First-principles data

According to BLYP, LuCd₄O(BO₃)₃ (#8) has a formation energy of -2.10 eV/atom.
According to PBE, RhGe (Pnma) has a volume of 15.5 Å³/atom. In experiments on RhGe (Pnma), the volume is 15.01 Å³/atom (diffraction).
At the rVV10 level, CsBi₃Se₅ (#62) shows a volume of 33.5 Å³/atom. In the lab, it shows a volume of 32.86 Å³/atom (293 K, diffraction).
At the r²SCAN level, scheelite-type NaIO₄ (#88) shows a static dielectric constant of 8.1. When it is measured, the static permittivity is 6.3 (scheelite structure, polycrystal, 298 K).